brannerite-type ZnV2O6 (C2/m), -1% uniaxial strain along [001]; HSE06 hybrid DFT; theoretical band gap 3.58 eV [measured: unstrained ZnV2O6 (C2/m): band gap 2.09 eV (powder, diffuse reflectance)]
NiTi (#157); r2SCAN meta-GGA; theoretical band gap 0.00 eV [measured: NiTi (austenite, Pm-3m): band gap 0 eV (metallic, no gap)]